Q: What does PBE+D3 give for a freestanding sheet of Sb2SeTe2 (two layers, turned 180°, Te over Se) (remark: doubtful)?
A: The electron affinity is 5.0 eV.

Q: What does PBE+D3(BJ) give for a sheet of PtO2 (two layers, parallel, O over O)?
A: The electron affinity is 5.4 eV.

Q: What does HSE06 give for trigonal HfS2Se2W (space group P3m1) (1 + 1 superlattice)?
A: The theoretical electronic band gap is 0.0 eV.

Q: What does PBE+D3(BJ) give for a freestanding sheet of AuInSe2 (two layers, turned 180°, Au over Au)?
A: The interlayer binding energy Eb of the two sheets is 0.269 J m⁻².

Task: estimate the PBEsol result for tetragonal AgAu (space group P4/nmm) (2 + 2 superlattice).
Answer: bulk resistivity × MFP, c direction 9.646 10⁻¹⁶ Ω m²

Q: What does PBEsol give for Ag2GaAlSe4 (space group I-4)?
A: The V/N is 24 Å³ per atom.

Task: estimate the TPSS result for orthorhombic Al2AsIn2P2Sb (space group Pmm2) (1 + 1 superlattice) (remark: doubtful).
Answer: directionally averaged hole effective mass (harmonic mean) 0.375 mₑ

Q: What does PBE+D3(BJ) give for hexagonal SSeW (space group P-6m2)?
A: The V/N is 19 Å³ per atom.

Q: What does PET-OMAD-S (machine-learned potential) give for tetragonal AgAl (space group P4/nmm)?
A: The formation energy per atom is -0.1 eV atom⁻¹.

Task: estimate the vdW-DF-cx result for a freestanding sheet of GaS (gallium(II) sulfide) (two layers, parallel, S over Ga).
Answer: electron affinity 4.0 eV

Q: What does PET-OMAD-S+D3(BJ) (machine-learned potential) give for triclinic Cl8HfSn (space group P-1) (2 + 2 superlattice)?
A: The shear modulus (VRH average) is 7.98 GPa, the Young's modulus E in the Hill approximation is 20.02 GPa and the Poisson's ratio (Voigt–Reuss–Hill average) is 0.254.

Task: estimate the PBE+D3(BJ) result for a freestanding sheet of ordered GaSe0.5S0.5 (remark: doubtful).
Answer: ionization energy 5.9 eV

Q: What does MS2 give for tetragonal Fe2NiPt (space group P4/mmm) (1 + 1 superlattice)?
A: The net magnetic moment μ is 1.7 μ_B/atom.

Task: estimate the GLLB-SC result for trigonal ordered Al0.5Ga0.5As (space group P3m1) (3 + 3 superlattice).
Answer: conduction-band effective mass 0.12 mₑ

Q: What does r2SCAN give for tetragonal BaHf2O6Pb (space group P4/mmm)?
A: The mass density is 9.323 g/cm^3, the avg. NN distance rNN is 2.237 Å, the cell length a is 4.142 Å, the lattice parameter c is 8.279 Å and the average distance d_avg from Hf to the 6 nearest atoms is 2.071 Å.

Task: estimate the GLLB-SC result for trigonal ordered Zn0.5Cd0.5Te (space group P3m1) (3 + 3 superlattice).
Answer: conduction-band effective mass 0.08 mₑ

Q: What does PBE give for rock-salt HfN (space group Fm-3m)?
A: The cell length a is 4.535 Å, the mass density is 13.71 g/cm^3, the avg. NN distance rNN is 2.267 Å and the average distance d_avg from N to the 6 nearest atoms is 2.267 Å.
When HfN (Fm-3m) is measured, a = 4.53 Å (cF8, powder, made by milling Hf in nitrogen) and the density is 13.8 g/cm³ (cubic, 298 K).

Task: estimate the HSE06 result for Zr2GeSiS2 (space group P-4m2).
Answer: theoretical electronic band gap 0.0 eV

Task: estimate the HSE06 result for a freestanding sheet of MoSeTe (remark: doubtful).
Answer: ionization energy 5.1 eV

Task: estimate the PBEsol result for orthorhombic ordered In0.5Ga0.5P (space group Pca21) (2 + 2 superlattice).
Answer: conduction-band effective mass 0.06 mₑ
Measurements on In0.5Ga0.5P (alloy, F-43m) find an electron mass of 0.092 m_e (film, optically detected cyclotron resonance).

Q: What does LDA give for a sheet of In2SeS (two layers, turned 180°, Se over S) (remark: doubtful)?
A: The ionization energy is 6.3 eV.

Task: estimate the MACE-MPA-0 (machine-learned potential) result for hexagonal ordered W0.5Mo0.5N (space group P63/mmc).
Answer: V/N 10 Å³ per atom

Q: What does HSE06@PBE give for a freestanding sheet of WTe2 (tungsten telluride) (two layers, parallel, Te over W)?
A: The theoretical lowest direct bandgap is 1.464 eV.

Q: What does MACE-MPA-0 (machine-learned potential) give for orthorhombic CrMoNi6 (space group Pmm2) (1 + 1 superlattice)?
A: The formation energy per atom is 0.0 eV atom⁻¹.

Q: What does rVV10 give for a freestanding sheet of Sb2SnTe4 (two layers, turned 180°, Te over a deeper Te)?
A: The cell length a is 4.410 Å, the avg. NN distance rNN is 3.115 Å, the thickness excluding van der Waals radii is 25.51 Å and the centre-to-centre interlayer spacing is 14.23 Å.

Task: estimate the r2SCAN result for Ni2GaAl (space group P4/mmm) (remark: doubtful: it includes the strain energy of another functional's geometry).
Answer: formation energy per atom -0.5 eV atom⁻¹

Q: What does rev-vdW-DF2 give for a freestanding sheet of MoTe2 (molybdenum ditelluride) (two layers, parallel, Te over Te)?
A: The theoretical electronic band gap is 1.1 eV.

Q: What does PET-OMAD-S (machine-learned potential) give for orthorhombic CGeSi6Sn4 (space group Pmn21) (2 + 2 superlattice)?
A: The compression modulus is 69 GPa.

Q: What does LDA give for a sheet of BiSbSe2Te (two layers, turned 180°, Se over Sb)?
A: The ionization energy is 5.6 eV.

Task: estimate the optB88-vdW result for a freestanding sheet of ZrTe2 (zirconium ditelluride) (two layers, turned 180°, Te over Te).
Answer: work function 5.0 eV

Q: What does PBE give for hexagonal C2SnTa (space group P63mc)?
A: The DOS within ~0.4 eV of EF is 0.307 states/eV per atom.

Q: What does PBEsol give for a freestanding sheet of IrO2 (iridium dioxide) (two layers, turned 180°, O over O)?
A: The theoretical electronic band gap is 0.0 eV.